DFT results

Crystal & Space group & Case & Method & Remark & Calculated band gap [eV] & expt. \\
\hline
SnSSe & P-3m1 & -2.4% biaxial strain in the (0001) plane, other dimensions held & PBE0@PBE & - & 2.0 & SnSSe (alloy, P-3m1): band gap 1.59 eV (nanostructure, diffuse reflectance) \\
ordered Zn0.5Cd0.5Te & P3m1, No. 156 & under uniaxial strain of -0.75% in the [11-20] direction & optB88-vdW & - & 0.5 & - \\
ordered Hf0.75Zr0.25O2 & Amm2, No. 38 & - & HSE06@PBE & - & 6.4 & - \\
tetragonal O3PbTi & - & - & DFT-HSE06 & - & 2.9 & - \\
cuprite (Cu2O) & - & (111) in-plane biaxial strain of +2.4%, no out-of-plane cell relaxation & revPBE+D3 & - & 0.3 & unstrained Cu2O (cuprite, Pn-3m): band gap 2.0 eV \\
CoO4SrY & Cmcm, No. 63 & Amm2 ordering, 78% unlike pairs & AM05 & - & 0.0 & - \\
SnMoS3Se & P3m1 & - & DFT-HSE06 & - & 0.0 & - \\
ordered AlP0.25As0.75 & Amm2, No. 38 & -1.6% isotropic strain within the (001) plane & DFT-PBEsol & - & 1.0 & - \\
rock salt LaSb & - & +1% isotropic strain within the (001) plane & DFT-r2SCAN & - & 0.0 & unstrained LaSb (NaCl type, Fm-3m): band gap 0 eV (a metal, no gap) \\
Cd4Hg4S7Se & Pm & +0.5% biaxial strain in the (001) plane & DFT-PBEsol & doubtful: the gap is so narrow that the bands may be crossed or inverted & 0.0 & - \\
SrH2 & P42/mnm & - & HSEsol & - & 3.2 & - \\
CuIn5Se8 & P-42m, No. 111 & - & DFT-PBE & - & 0.2 & CuIn5Se8 (P-42m): band gap 1.32 eV (film) \\